{"compound": "tetragonal Cd₄Sn₃GeAs₈", "space_group": "I-4m2", "method": "PET-OMAD-S (machine-learned potential)", "V/N [Å^3/atom]": 27.3}
{"compound": "Hf8InGa3C4", "space_group": "Imm2", "method": "PET-OMat-S (machine-learned potential)", "V/N [Å^3/atom]": 16.8}
{"compound": "MgTi2Pt2", "space_group": "P4/mbm", "method": "MACE-MPA-0 (machine-learned potential)", "V/N [Å^3/atom]": 17.2}
{"compound": "Ti4Sb4Te3Se", "space_group": "C2", "method": "r²SCAN", "V/N [Å^3/atom]": 22.9}
{"compound": "TlHfS2F", "space_group": "P21/m", "method": "HSE06", "V/N [Å^3/atom]": 24.4}
{"compound": "hexagonal YPO₄", "space_group": "P6₂22", "method": "HSE06", "V/N [Å^3/atom]": 20.3, "observed": "YPO4 (I41/amd): volume = 11.87 Å³/atom (diffraction)"}
{"compound": "hexagonal WTe₂", "space_group": "P-6m2", "method": "r²SCAN+rVV10", "V/N [Å^3/atom]": 26.6}
{"compound": "tetragonal Zr₂Ir₂CoNiAl₂", "space_group": "P-4m2", "method": "GAM", "V/N [Å^3/atom]": 15.3}